Experiment gives SnTiFe2 (Fm-3m) a volume of 13.96 Å³/atom (diffraction). r2SCAN+rVV10 gives L21 SnTiFe<sub>2</sub> a cell volume per atom of 14 Å³/atom.

DFT-HSE06 gives Cu<sub>2</sub>KRbSe<sub>2</sub> [No. 164] a cell volume per atom of 26 Å³/atom.

r2SCAN+D4 predicts that Ir<sub>4</sub>Zr<sub>2</sub>Li<sub>3</sub>Te<sub>12</sub> [No. 10] has a cell volume per atom of 25 Å³/atom.

DFT-r2SCAN gives K2VSeO5F [P21/c] a cell volume per atom of 18 Å³/atom.

DFT-r2SCAN gives Ga<sub>6</sub>La [No. 12] a cell volume per atom of 20 Å³/atom.

DFT-r2SCAN predicts that Pm<sub>2</sub>SiO<sub>4</sub>Se [No. 57] has a cell volume per atom of 15 Å³/atom.

r2SCAN+rVV10 gives Mg<sub>5</sub>N<sub>2</sub>Te<sub>2</sub> [No. 55] a cell volume per atom of 18 Å³/atom.

Experimentally, ZnPo (F-43m) has a volume of 31.39 Å³/atom (diffraction). r2SCAN+rVV10 predicts that ZnPo [F-43m] has a cell volume per atom of 31 Å³/atom.

r2SCAN+U predicts that AlNi<sub>2</sub>KO<sub>6</sub> [No. 162] has a cell volume per atom of 13 Å³/atom.

DFT-r2SCAN gives MoFeN<sub>2</sub> [No. 186] a cell volume per atom of 10 Å³/atom.

DFT-r2SCAN gives CaCdSi2P4 [Pc] a cell volume per atom of 22 Å³/atom.

DFT-r2SCAN gives AlBeMnMo<sub>2</sub>Nb<sub>2</sub>Si [No. 127] a cell volume per atom of 14 Å³/atom.

r2SCAN+rVV10 gives HfVS4 [P2/m] a cell volume per atom of 20 Å³/atom.

r2SCAN+rVV10 gives AgRhS2 [P3m1] a cell volume per atom of 18 Å³/atom.

r2SCAN+rVV10 gives VCuTlCsTe<sub>4</sub> [No. 9] a cell volume per atom of 34 Å³/atom.

DFT-r2SCAN predicts that Na<sub>2</sub>Ba<sub>2</sub>O<sub>6</sub> [No. 12] has a cell volume per atom of 15 Å³/atom.

DFT-r2SCAN gives Cu<sub>6</sub>Ge [No. 166] a cell volume per atom of 12 Å³/atom.

DFT-r2SCAN predicts that YGeNbO6 [P21/c] has a cell volume per atom of 12 Å³/atom.

r2SCAN+rVV10 gives MgCaAsI [No. 164] a cell volume per atom of 29 Å³/atom.

r2SCAN+rVV10 predicts that HgPb<sub>26</sub>S<sub>27</sub> [No. 225] has a cell volume per atom of 26 Å³/atom.

DFT-r2SCAN gives Co₂LuP₂ [I4/mmm] a cell volume per atom of 13 Å³/atom.

r2SCAN+rVV10 predicts that HfSe<sub>2</sub>I<sub>2</sub> [No. 12] has a cell volume per atom of 32 Å³/atom.

r2SCAN+rVV10 predicts that In<sub>4</sub>CdLi<sub>4</sub>Se<sub>5</sub>S<sub>4</sub> [No. 2] has a cell volume per atom of 25 Å³/atom.

DFT-r2SCAN gives TaCu<sub>5</sub>Sm<sub>2</sub>Ba<sub>4</sub>O<sub>14</sub> [No. 127] a cell volume per atom of 14 Å³/atom.

DFT-r2SCAN gives Cu<sub>4</sub>Ni<sub>2</sub>C [No. 164] a cell volume per atom of 11 Å³/atom.

HSEsol gives Al<sub>2</sub>Mg<sub>5</sub>Na<sub>4</sub>SiP<sub>8</sub> [No. 1] a cell volume per atom of 21 Å³/atom.

r2SCANh predicts that InZn<sub>8</sub>Cu<sub>15</sub>Ge<sub>8</sub>S<sub>32</sub> [No. 81] has a cell volume per atom of 19 Å³/atom.

r2SCAN+U predicts that WYO<sub>4</sub> [No. 65] has a cell volume per atom of 13 Å³/atom.

DFT-PBEsol gives ReAlSi [I4mm] a cell volume per atom of 13 Å³/atom.

DFT-r2SCAN predicts that ZrLa<sub>4</sub>N<sub>5</sub> [No. 12] has a cell volume per atom of 17 Å³/atom.

DFT-r2SCAN gives RbCsF<sub>2</sub> [No. 62] a cell volume per atom of 24 Å³/atom.

DFT-HSE06 predicts that Al<sub>2</sub>Ca<sub>2</sub>S<sub>5</sub> [No. 15] has a cell volume per atom of 23 Å³/atom.